Calculated properties

[PBE+D3] rhombohedral Cs4PbBr6 (remark: without LO-TO splitting): ω_max(Γ) = 121 cm⁻¹; vs lab value: Cs4PbBr6 (R-3c): highest zone-centre phonon 126 cm⁻¹ (film, Raman spectroscopy)
[rVV10] Cs3Bi2I6Cl3 in P-3m1: heat of formation = -1.2 eV atom⁻¹
[BLYP] argyrodite-type Ag7AsS6 (remark: it relaxed far from the starting structure): computed Eg^dir = 0.83 eV
[DFT (PBEsol)] RbCuZrS3 in Cmcm: heat of formation = -1.3 eV atom⁻¹
[BLYP] rocksalt LaN in Fm-3m: unit cell dimension a = 5.377 Å; vs lab value: a = 5.3 Å (NaCl type)
[hybrid DFT (HSE06)] potassium red bronze (KMo3O9): net magnetic moment μ = 0.0 μ_B/atom
[revPBE+D3] lillianite (Pb3Bi2S6): computed Eg^dir = 0.73 eV
[r2SCAN, corrected for spin-orbit coupling] Re4Si7 in Cm: heat of formation = -0.4 eV atom⁻¹
[PBE+D3] α-quartz-type GaAsO4: atomic volume = 14 A^3/atom; vs lab value: volume 13.61 Å³/atom (173 K, diffraction)
[rev-vdW-DF2] scheelite-type SrMoO4 in I41/a (remark: without LO-TO splitting): ω_max(Γ) = 873 cm⁻¹; vs lab value: highest zone-centre phonon 887 cm⁻¹ (powder, Raman)
[HSEsol] thortveitite-type Mn2P2O7 in C2/m: unit cell dimension a = 6.575 Å, b-axis length = 8.511 Å, length of lattice vector c = 4.529 Å, lattice angle β = 102.64 °; vs lab value: a = 6.62, b = 8.578, c = 4.538 Å (powder, 296 K, X-ray diffraction, on the paper's own axes)
[rev-vdW-DF2] ErBiW2O9 in Pnma: unit cell dimension a = 32.030 Å, b-axis length = 5.654 Å, length of lattice vector c = 3.931 Å; vs lab value: a = 32.112, b = 5.64, c = 3.958 Å (293 K, diffraction, on the paper's own axes)